At the DFT-r2SCAN level, InNbO4 in P2/c (at 4 GPa) shows a theoretical bandgap energy of 3.86 eV.
In experiments on unstrained HfB2 (P6/mmm), the band gap is 0 eV (a metal, no gap). At the rev-vdW-DF2 level, AlB2-type HfB2 in P6/mmm (-3% uniaxial strain along [11-20]) shows a theoretical bandgap energy of 0.00 eV.
According to M06-SX, orthorhombic Sn₂Pb₂MgS₅ in Imm2 has a theoretical bandgap energy of 0.42 eV.
According to DFT-HSE06, hexagonal Al₃Pd₂RuZr₃ in P6̄2m has a theoretical bandgap energy of 0.00 eV.
Experimentally, Ga (phase not stated) has a band gap of 0 eV (a metal, no gap). According to rVV10, orthorhombic Ga in Cmcm has a theoretical bandgap energy of 0.00 eV.
At the DFT-HSE06 level, orthorhombic B₃P₂Sb in Imm2 (external pressure of 2 GPa) shows a theoretical bandgap energy of 1.18 eV.
According to DFT-HSE06, trigonal NaRbTeCl₆ in P312 (uniaxially strained by -3.6% along [11̄00]) has a theoretical bandgap energy of 3.94 eV.
In the lab, unstrained GaAgO2 (3-layer polytype, R-3m) shows a band gap of 2.5 eV (powder, diffuse reflectance). At the DD-r2SCANH level, alpha-GaAgO₂ (uniaxially strained by +2% along [112̄0]) shows a theoretical bandgap energy of 2.46 eV.
At the DFT-HSE06 level, Ba3Sc4O9 in R-3m shows a theoretical bandgap energy of 4.95 eV.
According to LDA (VWN), trigonal ZnCdMgO₃ in P3m1 (uniaxially strained by +1.5% along [11̄00]) has a theoretical bandgap energy of 0.52 eV.
According to WC, rhombohedral HfMnH₆ in R3̄m has a theoretical bandgap energy of 0.00 eV.
According to N12, trigonal AlIn₂P₂As in P3m1 (under biaxial strain of -0.5% in the (0001) plane) has a theoretical bandgap energy of 1.30 eV.
According to SCAN, hexagonal HgSrSi in P6₃/mmc has a theoretical bandgap energy of 0.00 eV.
At the PBE0 level, rhombohedral Al₇P₂As₂Sb₃ in R3m shows a theoretical bandgap energy of 1.75 eV.
In experiments on unstrained CdSiP2 (I-42d), the band gap is 2.2 eV. According to LMBJ, chalcopyrite CdSiP₂ (uniaxially strained by +3.6% along [110]) has a theoretical bandgap energy of 1.81 eV.
According to DFT-HSE06, rhombohedral Cd₄ZnS₂Se₃ in R3m (+2% biaxial strain in (0001), no Poisson relaxation) has a theoretical bandgap energy of 1.49 eV.
According to DFT-HSE06, Ba2Zn3 in P-3m1 has a theoretical bandgap energy of 0.00 eV.
At the PBE0-1/3+SOC level, rhombohedral BiFrBr₆ in R3̄ (under biaxial strain of +0.75% in the (112̄0) plane) shows a theoretical bandgap energy of 2.48 eV.
At the GW (G0W0@HSE06) level, ScAlCO in P63mc shows a theoretical bandgap energy of 2.71 eV.
In the lab, BP (F-43m) shows a band gap of 2.0 eV (300 K). At the LMBJ level, hexagonal BP in P6̄m2 shows a theoretical bandgap energy of 1.04 eV.
At the DFT-PBEsol level, VMn2 in C2/m shows a theoretical bandgap energy of 0.00 eV.
At the DFT-HSE06 level, orthorhombic MgGeF₄ in Amm2 shows a theoretical bandgap energy of 5.10 eV.
At the PBEsol+DMFT level, orthorhombic Al₂Rh in Cmcm shows a theoretical bandgap energy of 0.00 eV.
According to DFT-r2SCAN, Al6As5Sb in Pmm2 has a theoretical bandgap energy of 1.18 eV.
According to DFT-HSE06, TiSiC2 in R3m has a theoretical bandgap energy of 2.09 eV.
According to DFT-r2SCAN, rhombohedral NaO₃At in R3c (remark: doubtful: two programs disagree under PBEsol) has a theoretical bandgap energy of 1.95 eV.
At the GAM level, LaYBi in P4/nmm shows a theoretical bandgap energy of 0.00 eV.
In experiments on WSi2 (hexagonal, P6222), the band gap is 0.4 eV (film, from temperature dependence of resistivity, resistivity versus temperature). According to AM05, hexagonal WSi2 in P6222 (remark: doubtful: the gap is so narrow that the bands may be crossed or inverted) has a theoretical bandgap energy of 0.03 eV.
According to DFT-HSE06, cubic Ga₂Sc₆N in Fm3̄m (under biaxial strain of -0.5% in the (001) plane) has a theoretical bandgap energy of 0.00 eV.
At the DD-r2SCANH level, BaSWO6 in P3 shows a theoretical bandgap energy of 6.06 eV.
In experiments on SnS2 (hexagonal, P-3m1), the band gap is 2.22 eV (300 K). According to DFT-HSE06, cubic SnS₂ in Fd3̄m has a theoretical bandgap energy of 2.09 eV.
According to DFT-r2SCAN, K2GaInO4 in P2/m has a theoretical bandgap energy of 3.06 eV.